{"compound": "Ca4AgGeN2", "space_group": "Amm2", "method": "HSE", "computed VBM–CBM gap [eV]": 0.00}
{"compound": "Pb3Mg3SSe5", "space_group": "#156", "system": "[0001], [1-100] shear strain component = +4.5%", "method": "SevenNet-0 (machine-learned potential)", "energy relative to the unstrained structure [meV per atom]": 5.054, "shear stress [GPa]": 1.484}
{"compound": "YCu2Sn2", "space_group": "#129", "system": "+1% (001) biaxial strain", "method": "MACE-MPA-0 (machine-learned potential)", "mean atomic volume [Å³ per atom]": 20.9}
{"compound": "NaFeP", "space_group": "#129", "system": "under 1.5 GPa pressure", "method": "WC", "N(E) within ~0.2 eV of E_F [states/eV per atom]": 0.409}
{"compound": "Mg2Zr2Sc", "space_group": "#139", "method": "SevenNet-0 (machine-learned potential)", "remark": "doubtful: it relaxed to a cell whose proportions differ from the given one's by over 8%; without LO-TO splitting", "ω_max(Γ) [cm-1]": 206}
{"compound": "Ca2ScMoO6", "space_group": "#12", "method": "r²SCAN", "remark": "doubtful", "spin polarisation near the Fermi level [%]": 99.71, "largest atomic spin magnetic moment [μ_B]": 0.834}
{"compound": "CrV2S4", "space_group": "#2", "method": "r²SCAN", "remark": "doubtful: it includes the strain energy of another functional's geometry", "E_form [eV per atom]": -1.13}
{"compound": "BAl3Sb2As2", "space_group": "#35", "method": "SCAN", "remark": "doubtful: the gap is so narrow that the bands may be crossed or inverted", "computed VBM–CBM gap [eV]": 0.07}
{"compound": "HfZr3S6Se2", "space_group": "#166", "method": "r2SCANh", "mean atomic volume [Å³ per atom]": 24.2}
{"compound": "Ag2CuNTe4", "space_group": "#112", "method": "OFR2", "N(E) within ~0.4 eV of E_F [states/eV per atom]": 0.501}
{"compound": "tin disulfide (SnS2)", "space_group": "#166", "system": "uniaxial strain ε = +1.2% along [1-100]", "method": "LDA", "computed VBM–CBM gap [eV]": 1.03, "experiment": "unstrained SnS2 (2H polytype, hexagonal layered, P-3m1): band gap 2.25 eV (single crystal, 300 K, FTIR optical absorption)"}
{"compound": "Ru2As2TeSe", "space_group": "#2", "method": "PET-MAD-S 1.6 (machine-learned potential)", "mean atomic volume [Å³ per atom]": 19.0}